rhombohedral YZrN2 in R-3m, #166
functional: DFT (r2SCAN)
volume: 13.1 Å³/atom

tetragonal CuInGeS4 in I-4, #82
functional: DFT (r2SCAN)
volume: 22.3 Å³/atom

monoclinic CaY2Te4 in P2/m, #10
functional: r2SCANh
volume: 34.9 Å³/atom

triclinic Ag8Cd15Ga8SnS32 in P1, #1
functional: HSEsol
volume: 22.9 Å³/atom

orthorhombic LaSc2Se4 in Cmcm, #63
functional: DFT (r2SCAN)
volume: 24.3 Å³/atom

rhombohedral ZnInAsTe in R3m, #160
functional: hybrid DFT (HSE06)
volume: 28.8 Å³/atom

CsCl-type MgRh in Pm-3m, #221
functional: DFT (r2SCAN)
volume: 14.8 Å³/atom
experiment: volume 14.88 Å³/atom (diffraction)

hexagonal V64AuSi31C32 in P-6m2, #187, spin polarization neglected
functional: DFT (r2SCAN)
volume: 11.2 Å³/atom